We ran PBEsol on CsKZn2As2 (P-3m1, #164) and found that its single-crystal elastic constant C13 is 9.41 GPa, its single-crystal elastic constant C33 is 45.07 GPa, its single-crystal elastic constant C44 is 15.00 GPa, its VRH Poisson's ratio is 0.219, its longitudinal sound velocity vl (polycrystalline) is 3.804 km/s and its transverse wave speed cT in a polycrystalline solid is 2.281 km/s.

We ran r²SCAN on SrSnTi2O6 (R3, #146) and found that its single-crystal elastic constant C13 is 42.85 GPa, its single-crystal elastic constant C33 is 59.90 GPa, its single-crystal elastic constant C44 is 36.35 GPa, its VRH Poisson's ratio is 0.272, its longitudinal sound velocity vl (polycrystalline) is 5.274 km/s and its transverse wave speed cT in a polycrystalline solid is 2.950 km/s.

When Ni2CuSn (P4/mmm, #123) is calculated with HSE06, the single-crystal elastic constant C13 is 136.4 GPa, the single-crystal elastic constant C33 is 213.2 GPa, the single-crystal elastic constant C44 is 83.27 GPa, the VRH Poisson's ratio is 0.325, the longitudinal sound velocity vl (polycrystalline) is 5.034 km/s and the transverse wave speed cT in a polycrystalline solid is 2.565 km/s.

We ran PBEsol on AuAg (I41/amd) (started as Fddd) and found that its single-crystal elastic constant C13 is 136.0 GPa, its single-crystal elastic constant C33 is 170.2 GPa, its single-crystal elastic constant C44 is 53.27 GPa, its energy relative to the I41/amd phase is 0.000 meV per atom, its VRH Poisson's ratio is 0.392 and its longitudinal sound velocity vl (polycrystalline) is 3.562 km/s.

We ran PBEsol on Zr3Pt2NiGe3 (P3m1, #156) and found that its single-crystal elastic constant C13 is 102.8 GPa, its single-crystal elastic constant C33 is 262.6 GPa, its single-crystal elastic constant C44 is 66.47 GPa, its VRH Poisson's ratio is 0.306, its longitudinal sound velocity vl (polycrystalline) is 5.109 km/s and its transverse wave speed cT in a polycrystalline solid is 2.700 km/s.

We ran r²SCAN on PdNi2Sn (P4/mmm, #123) and found that its single-crystal elastic constant C13 is 142.7 GPa, its single-crystal elastic constant C33 is 237.9 GPa, its single-crystal elastic constant C44 is 99.10 GPa, its VRH Poisson's ratio is 0.315, its longitudinal sound velocity vl (polycrystalline) is 5.215 km/s and its transverse wave speed cT in a polycrystalline solid is 2.712 km/s.

We ran PBEsol on Ga4BP5 (I-4m2) and found that its single-crystal elastic constant C13 is 65.85 GPa, its single-crystal elastic constant C33 is 164.6 GPa, its single-crystal elastic constant C44 is 74.49 GPa, its VRH Poisson's ratio is 0.238, its estimated Vickers hardness (empirical correlation) is 9.178 GPa and its longitudinal sound velocity vl (polycrystalline) is 6.604 km/s.

We ran r²SCAN on CoPt4Ni2Cu (P4mm) and found that its single-crystal elastic constant C13 is 180.4 GPa, its single-crystal elastic constant C33 is 284.7 GPa, its single-crystal elastic constant C44 is 118.9 GPa, its maximum atom-resolved spin moment is 2.220 μB, its VRH Poisson's ratio is 0.316 and its longitudinal sound velocity vl (polycrystalline) is 4.695 km/s.

When α-MoB2 is calculated with PBEsol, the single-crystal elastic constant C13 is 244.6 GPa, the single-crystal elastic constant C33 is 413.0 GPa, the single-crystal elastic constant C44 is 168.4 GPa, the VRH Poisson's ratio is 0.269, the longitudinal sound velocity vl (polycrystalline) is 8.571 km/s and the transverse wave speed cT in a polycrystalline solid is 4.816 km/s.

When Ba6NiMn (P-31c, #163) is calculated with r²SCAN (remark: not the ground state), the single-crystal elastic constant C13 is 5.92 GPa, the single-crystal elastic constant C33 is 19.60 GPa, the single-crystal elastic constant C44 is 5.78 GPa, the maximum atom-resolved spin moment is 4.380 μB, the VRH Poisson's ratio is 0.261 and the longitudinal sound velocity vl (polycrystalline) is 2.223 km/s.

We ran GFN1-xTB (tight binding) on B4P3As (I-42m, #121) and found that its single-crystal elastic constant C13 is 89.61 GPa, its single-crystal elastic constant C33 is 296.4 GPa, its single-crystal elastic constant C44 is 156.7 GPa, its VRH Poisson's ratio is 0.173, its estimated Vickers hardness (empirical correlation) is 20.06 GPa and its longitudinal sound velocity vl (polycrystalline) is 9.689 km/s.

When Cs2NaP (P6_3/mmc, #194) is calculated with vdW-DF3-opt2, the single-crystal elastic constant C13 is 10.10 GPa, the single-crystal elastic constant C33 is 9.39 GPa, the single-crystal elastic constant C44 is 11.19 GPa, the VRH Poisson's ratio is 0.254, the longitudinal sound velocity vl (polycrystalline) is 2.448 km/s and the transverse wave speed cT in a polycrystalline solid is 1.407 km/s.

We ran PBEsol on U2Fe3Al (P6_3/mmc, #194) (remark: doubtful) and found that its single-crystal elastic constant C13 is 109.9 GPa, its single-crystal elastic constant C33 is 263.8 GPa, its single-crystal elastic constant C44 is 13.30 GPa, its maximum atom-resolved spin moment is 0.960 μB, its VRH Poisson's ratio is 0.440 and its longitudinal sound velocity vl (polycrystalline) is 3.865 km/s.

When Co2B (P63/mmc) is calculated with r²SCAN, the single-crystal elastic constant C13 is 174.2 GPa, the single-crystal elastic constant C33 is 454.7 GPa, the single-crystal elastic constant C44 is 147.5 GPa, the maximum atom-resolved spin moment is 1.384 μB, the VRH Poisson's ratio is 0.289 and the longitudinal sound velocity vl (polycrystalline) is 7.068 km/s. Experiment gives Co2B (I4/mcm) an ordered moment of 0.81 μB (single crystal, for Co, magnetometry).

We ran PBEsol on NpSbTe (P4/nmm) and found that its single-crystal elastic constant C13 is 35.48 GPa, its single-crystal elastic constant C33 is 107.3 GPa, its single-crystal elastic constant C44 is 38.23 GPa, its maximum atom-resolved spin moment is 3.594 μB, its VRH Poisson's ratio is 0.273 and its longitudinal sound velocity vl (polycrystalline) is 3.443 km/s.

When Ge3SeTe2 (P3m1, #156) is calculated with rev-vdW-DF2, the single-crystal elastic constant C13 is 22.85 GPa, the single-crystal elastic constant C33 is 43.10 GPa, the single-crystal elastic constant C44 is 31.95 GPa, the VRH Poisson's ratio is 0.216, the longitudinal sound velocity vl (polycrystalline) is 3.553 km/s and the transverse wave speed cT in a polycrystalline solid is 2.138 km/s.

We ran PBEsol on Mg2Hg2ZnTe5 (I-4m2, #119) and found that its single-crystal elastic constant C13 is 34.89 GPa, its single-crystal elastic constant C33 is 51.66 GPa, its single-crystal elastic constant C44 is 18.78 GPa, its VRH Poisson's ratio is 0.345, its longitudinal sound velocity vl (polycrystalline) is 3.193 km/s and its transverse wave speed cT in a polycrystalline solid is 1.552 km/s.

When AlB2-type TaB2 (P6/mmm) is calculated with r²SCAN, the single-crystal elastic constant C13 is 209.0 GPa, the single-crystal elastic constant C33 is 472.9 GPa, the single-crystal elastic constant C44 is 218.9 GPa, the VRH Poisson's ratio is 0.231, the longitudinal sound velocity vl (polycrystalline) is 6.958 km/s and the transverse wave speed cT in a polycrystalline solid is 4.117 km/s.

When Co4InNi (P-6m2, #187) is calculated with LDA, the single-crystal elastic constant C13 is 129.0 GPa, the single-crystal elastic constant C33 is 335.6 GPa, the single-crystal elastic constant C44 is 87.69 GPa, the maximum atom-resolved spin moment is 1.715 μB, the MAE (positive for easy axis) is 0.029 meV per atom and the MCA energy density (+ easy axis, − easy plane) is 0.391 MJ/m³.

We ran N12 on LiBa2AgAs2 (P-6m2, #187) and found that its single-crystal elastic constant C13 is 24.29 GPa, its single-crystal elastic constant C33 is 56.45 GPa, its single-crystal elastic constant C44 is 28.87 GPa, its VRH Poisson's ratio is 0.217, its longitudinal sound velocity vl (polycrystalline) is 3.804 km/s and its transverse wave speed cT in a polycrystalline solid is 2.286 km/s.

When CoNi12Au3 (P4/mmm) (on the lattice of CoNi12Cu3) is calculated with PBEsol, the single-crystal elastic constant C13 is 293.9 GPa, the single-crystal elastic constant C33 is 441.4 GPa, the single-crystal elastic constant C44 is 169.3 GPa, the maximum atom-resolved spin moment is 1.729 μB, the VRH Poisson's ratio is 0.342 and the longitudinal sound velocity vl (polycrystalline) is 6.176 km/s.

We ran r²SCAN on Ta2MnFeIr2Al2 (P-4m2, #115) and found that its single-crystal elastic constant C13 is 180.3 GPa, its single-crystal elastic constant C33 is 370.6 GPa, its single-crystal elastic constant C44 is 138.8 GPa, its maximum atom-resolved spin moment is 1.570 μB, its orbital moment of the most magnetic element is 0.007 μB and its VRH Poisson's ratio is 0.290.

We ran PBEsol on Fe3Au2 (P4/mmm, #123) and found that its single-crystal elastic constant C13 is 161.9 GPa, its single-crystal elastic constant C33 is 207.5 GPa, its single-crystal elastic constant C44 is 91.23 GPa, its maximum atom-resolved spin moment is 2.891 μB, its VRH Poisson's ratio is 0.363 and its longitudinal sound velocity vl (polycrystalline) is 4.275 km/s.

We ran r²SCAN on ScCr2B6 (P6/mmm, #191) and found that its single-crystal elastic constant C13 is 73.56 GPa, its single-crystal elastic constant C33 is 359.8 GPa, its single-crystal elastic constant C44 is 184.0 GPa, its maximum atom-resolved spin moment is 2.119 μB, its VRH Poisson's ratio is 0.137 and its longitudinal sound velocity vl (polycrystalline) is 10.18 km/s.